DFT results

* CdO (space group Fm-3m): SOGGA average volume per atom 12.9 Å³/atom; vs expt.: volume = 12.94 Å³/atom (diffraction)
* intermetallic Ru3RhPt2 (space group P3m1): r²SCAN average volume per atom 14.2 Å³/atom
* Zr5O8 (zirconium oxide) (space group R-3m): GGA-PBEsol average volume per atom 13.1 Å³/atom
* TiTa2Si2Ge4 (space group C2): r²SCAN average volume per atom 15.4 Å³/atom
* intermetallic Pt4CoZn3 (space group Fmmm): SevenNet-l3i5 (machine-learned potential) average volume per atom 14.4 Å³/atom
* intermetallic TaIr2 (space group P-1): PET-OMat-S (machine-learned potential) average volume per atom 15.6 Å³/atom
* intermetallic CaAu2In (space group P63/mmc): GGA-PBEsol average volume per atom 21.6 Å³/atom
* BaMgAsF (space group P4/nmm): HSE average volume per atom 23.3 Å³/atom
* intermetallic U2ReAl3 (space group P63/mmc): mBEEF (remark: doubtful) average volume per atom 17.5 Å³/atom
* In2GeS (space group I-42d): HSE average volume per atom 27.9 Å³/atom
* Cs3Ag3As2 (cesium silver arsenide) (space group R-3m): r²SCAN average volume per atom 33.4 Å³/atom
* In6TeS3Se2 (space group Cm): PET-OMAD-S+D3(BJ) (machine-learned potential) average volume per atom 27.0 Å³/atom
* intermetallic Ta4Mo3 (space group P6/mmm): OFR2 average volume per atom 17.2 Å³/atom
* Mn4Co8Zn3In (space group Pm-3m): r²SCAN (remark: doubtful) average volume per atom 12.2 Å³/atom
* Si3Ge4 (space group C2/m): r²SCAN average volume per atom 21.5 Å³/atom
* intermetallic In2ScPd3 (space group P4/mmm): GGA-PBEsol average volume per atom 17.2 Å³/atom